First-principles data

Li2AgAuO2 (Fmmm), neutral Au vacancy, 36-atom cell, from the pure elements / DFT (r2SCAN) (remark: doubtful: it includes the strain energy of another functional's geometry) / E_form: 1.13 eV
HfTi2N3 (P-3m1, #164) / DFT-PBEsol / C33: 490.4 GPa / C44: 217.3 GPa
(110)-oriented alpha-caesium chloride surface (Pm-3m, #221), 14.4 Å thick film / HSE06@PBE / ionization energy: 6.43 eV; vs observed: CsCl (Pm-3m): ionisation energy = 7.71 eV (photoelectric threshold)
chalcopyrite AgAlSe2 (I-42d) / DFT-PBEsol / D_calc: 5.048 g/cc / mean nearest-neighbor separation: 2.455 angstrom / unit cell dimension a: 5.908 angstrom / cell parameter along the c axis: 11.04 angstrom / mean interatomic distance between aluminum and its 4 nearest neighbouring atoms: 2.404 angstrom; vs observed: density = 5.07 g/cm³ (chalcopyrite, X-ray), a = 5.968 Å
InAl2B3N6 (Cm, #8) / HSE06@PBE / computed bandgap energy: 3.79 eV
GeSi3C3Sn (Cm, #8), neutral Ge vacancy defect, 32 atoms per supercell / DFT-PBEsol (remark: doubtful: the average over energy may be far from the value at the Fermi level itself, and can even change the other way) / D(E) averaged from about 0.4 eV below to about 0.4 eV above EF: 0.118 states/eV per atom
In2GeSiO7 (Cm, #8) / DFT-PBE (remark: doubtful) / hole effective mass mh* harmonically averaged over directions: 2.485 mₑ
(11-20)-oriented Ga3PAs2 surface (P3m1, #156), 9.9 Å thick film / DFT-PBE / computed minimum direct band gap: 1.309 eV